Calculated properties

optB86b-vdW predicts that Hf2SnC MAX phase (P63/mmc) has an aggregate shear modulus of 90.3 GPa, a polycrystalline Young's modulus E of 225 GPa, a ν (polycrystalline) of 0.246, a C11 of 252 GPa, a C12 of 68.9 GPa and a C13 of 108 GPa. When it is measured, the Young's modulus is 237 GPa.
rVV10 predicts that skutterudite cobalt triphosphide has an aggregate shear modulus of 112 GPa, a polycrystalline Young's modulus E of 264 GPa, a ν (polycrystalline) of 0.177, a C11 of 295 GPa, a C12 of 56.9 GPa and a C13 of 56.9 GPa.
HSE06+D3 predicts that holmium manganite (HoMnO₃) (#185) has an aggregate shear modulus of 83.4 GPa, a polycrystalline Young's modulus E of 217 GPa, a ν (polycrystalline) of 0.301, a C11 of 249 GPa, a C12 of 125 GPa and a C13 of 140 GPa.
vdW-DF2 gives diopside (calcium magnesium metasilicate) (#15) an aggregate shear modulus of 65.7 GPa, a polycrystalline Young's modulus E of 163 GPa, a ν (polycrystalline) of 0.237, a C11 of 195 GPa, a C12 of 65.0 GPa and a C13 of 50.3 GPa. As measured, it has a shear modulus of 72.7 GPa (Brillouin scattering), a Young's modulus of 160.3 GPa (diopside) and a Poisson's ratio of 0.26 (diopside, isotropic mean value for mineral).
BLYP gives BeAlSiO4(OH) (P21/c) an aggregate shear modulus of 90.1 GPa, a polycrystalline Young's modulus E of 223 GPa, a ν (polycrystalline) of 0.236, a C11 of 257 GPa, a C12 of 73.7 GPa and a C13 of 93.0 GPa.
MS2 gives B2 LaAg an aggregate shear modulus of 16.0 GPa, a polycrystalline Young's modulus E of 43.8 GPa, a ν (polycrystalline) of 0.368, a C11 of 66.6 GPa, a C12 of 49.4 GPa and a C13 of 49.4 GPa. Experimentally, it has a C11 of 60.3 GPa (270 K, elastic constant measurement) and a C12 of 43.2 GPa (270 K, elastic constant measurement).
OFR2 predicts that rock-salt lead selenide (#225) has an aggregate shear modulus of 30.8 GPa, a polycrystalline Young's modulus E of 77.8 GPa, a ν (polycrystalline) of 0.265, a C11 of 141 GPa, a C12 of 12.5 GPa and a C13 of 12.5 GPa. Measurements on it find a shear modulus of 25.9 GPa (clausthalite), a Young's modulus of 64.8 GPa, a Poisson's ratio of 0.29 (rock salt, ultrasonic sound velocity), a C11 of 123.7 GPa (300 K) and a C12 of 19 GPa (300 K).
LAK gives 1T-titanium diselenide an aggregate shear modulus of 18.5 GPa, a polycrystalline Young's modulus E of 46.1 GPa, a ν (polycrystalline) of 0.250, a C11 of 111 GPa, a C12 of 25.0 GPa and a C13 of 9.6 GPa. Experimentally, it has a C11 of 120 GPa (trigonal, single crystal, inelastic neutron scattering) and a C12 of 42 GPa (trigonal, single crystal, inelastic neutron scattering).
optB86b-vdW predicts that tetragonal lead tungstate has an aggregate shear modulus of 26.4 GPa, a polycrystalline Young's modulus E of 70.7 GPa, a ν (polycrystalline) of 0.339, a C11 of 112 GPa, a C12 of 69.7 GPa and a C13 of 52.3 GPa.
HSE06+D3 predicts that GdCOB (Ca₄GdO(BO₃)₃) (#8) has an aggregate shear modulus of 45.2 GPa, a polycrystalline Young's modulus E of 119 GPa, a ν (polycrystalline) of 0.322, a C11 of 182 GPa, a C12 of 71.8 GPa and a C13 of 89.1 GPa.
revPBE predicts that strontianite (strontium carbonate) (#62) has an aggregate shear modulus of 25.9 GPa, a polycrystalline Young's modulus E of 66.3 GPa, a ν (polycrystalline) of 0.279, a C11 of 65.6 GPa, a C12 of 23.9 GPa and a C13 of 31.7 GPa. In experiments on it, the shear modulus is 31 GPa (Brillouin scattering).
LDA gives monoclinic lanthanum phosphate an aggregate shear modulus of 57.5 GPa, a polycrystalline Young's modulus E of 150 GPa, a ν (polycrystalline) of 0.303, a C11 of 274 GPa, a C12 of 78.0 GPa and a C13 of 73.8 GPa. Measurements on it find a shear modulus of 52 GPa (monazite), a Young's modulus of 133 GPa (polycrystal) and a Poisson's ratio of 0.28 (monazite).
HSEsol predicts that zirconium disilicide (ZrSi₂) (#63) (remark: perhaps far from converged in the k-mesh) has an aggregate shear modulus of 111 GPa, a polycrystalline Young's modulus E of 264 GPa, a ν (polycrystalline) of 0.191, a C11 of 268 GPa, a C12 of 85.9 GPa and a C13 of 99.8 GPa. Measurements on it find a Young's modulus of 234.8 GPa (ceramic, 293 K, hot pressed, grain size 20-30 um) and a Poisson's ratio of 0.22.
HSE06+D3 gives tetragonal barium molybdate an aggregate shear modulus of 27.5 GPa, a polycrystalline Young's modulus E of 72.5 GPa, a ν (polycrystalline) of 0.316, a C11 of 103 GPa, a C12 of 58.9 GPa and a C13 of 46.2 GPa.
revPBE predicts that CeSn₃ (#221) has an aggregate shear modulus of 30.3 GPa, a polycrystalline Young's modulus E of 76.8 GPa, a ν (polycrystalline) of 0.267, a C11 of 82.3 GPa, a C12 of 41.4 GPa and a C13 of 41.4 GPa. Experiment gives CeSn3 (Pm-3m) a Young's modulus of 69 GPa (nanoindentation) and a C11 of 81 GPa.
r2SCAN+rVV10 gives chromium gallium carbide (Cr₂GaC) (#194) an aggregate shear modulus of 96.7 GPa, a polycrystalline Young's modulus E of 238 GPa, a ν (polycrystalline) of 0.231, a C11 of 267 GPa, a C12 of 95.9 GPa and a C13 of 77.4 GPa.
HSE06+D3 gives face-centered cubic rhodium an aggregate shear modulus of 197 GPa, a polycrystalline Young's modulus E of 492 GPa, a ν (polycrystalline) of 0.251, a C11 of 527 GPa, a C12 of 230 GPa and a C13 of 230 GPa. When it is measured, the shear modulus is 154.2 GPa, the Young's modulus is 386 GPa (293 K, 99% purity), the Poisson's ratio is 0.258, the C11 is 412.6 GPa (single crystal, 300 K) and the C12 is 194 GPa (fcc, 300 K).
r2SCAN gives cubic scandium fluoride an aggregate shear modulus of 43.8 GPa, a polycrystalline Young's modulus E of 115 GPa, a ν (polycrystalline) of 0.306, a C11 of 258 GPa, a C12 of 18.8 GPa and a C13 of 18.8 GPa.
revPBE+D3 predicts that manganese metasilicate (MnSiO₃) (#14) (remark: D3 may have made this false) has an aggregate shear modulus of 39.0 GPa, a polycrystalline Young's modulus E of 100 GPa, a ν (polycrystalline) of 0.282, a C11 of 178 GPa, a C12 of 65.6 GPa and a C13 of 58.4 GPa.
HSEsol gives sphalerite (zinc sulfide) an aggregate shear modulus of 35.8 GPa, a polycrystalline Young's modulus E of 93.7 GPa, a ν (polycrystalline) of 0.308, a C11 of 111 GPa, a C12 of 66.9 GPa and a C13 of 66.9 GPa. In experiments on it, the shear modulus is 31.2 GPa (β), the Young's modulus is 74.5 GPa (Cleartran grade), the Poisson's ratio is 0.32 (295 K, Voigt-Reuss-Hill average of measured elastic constants), the C11 is 104 GPa (cubic, single crystal) and the C12 is 62.7 GPa (zinc blende).
r2SCAN0 predicts that scheelite-type calcium molybdate has an aggregate shear modulus of 43.3 GPa, a polycrystalline Young's modulus E of 111 GPa, a ν (polycrystalline) of 0.287, a C11 of 158 GPa, a C12 of 67.1 GPa and a C13 of 50.7 GPa. Experimentally, CaMoO4 (I41/a) has a shear modulus of 39.9 GPa (powellite, single crystal, 298 K, isotropic average), a Young's modulus of 103 GPa, a Poisson's ratio of 0.29, a C11 of 144.7 GPa (single crystal), a C12 of 66 GPa (tetragonal 4/m, single crystal) and a C13 of 44.8 GPa (single crystal, 293 K).
revPBE gives cubic perovskite barium zirconate an aggregate shear modulus of 88.2 GPa, a polycrystalline Young's modulus E of 219 GPa, a ν (polycrystalline) of 0.242, a C11 of 273 GPa, a C12 of 75.9 GPa and a C13 of 75.9 GPa. When it is measured, the shear modulus is 103 GPa (cubic perovskite), the Young's modulus is 240.5 GPa (polycrystal, 96% dense, 298 K) and the Poisson's ratio is 0.31.
revTPSS gives Ti2AlN (P63/mmc) an aggregate shear modulus of 126 GPa, a polycrystalline Young's modulus E of 302 GPa, a ν (polycrystalline) of 0.196, a C11 of 330 GPa, a C12 of 72.8 GPa and a C13 of 95.6 GPa. As measured, it has a shear modulus of 120 GPa (211 MAX phase), a Young's modulus of 286 GPa (MAX phase, hexagonal) and a Poisson's ratio of 0.18 (MAX phase, hexagonal).
rVV10 predicts that bcc potassium has an aggregate shear modulus of 1.25 GPa, a polycrystalline Young's modulus E of 3.43 GPa, a ν (polycrystalline) of 0.366, a C11 of 4.7 GPa, a C12 of 4.1 GPa and a C13 of 4.1 GPa. In experiments on it, the shear modulus is 1.3 GPa (bcc), the Young's modulus is 3.5 GPa, the Poisson's ratio is 0.35 (bcc, polycrystal, derived from measured elastic moduli), the C11 is 3.69 GPa (single crystal, 298 K) and the C12 is 3.14 GPa (cubic, single crystal, 295 K).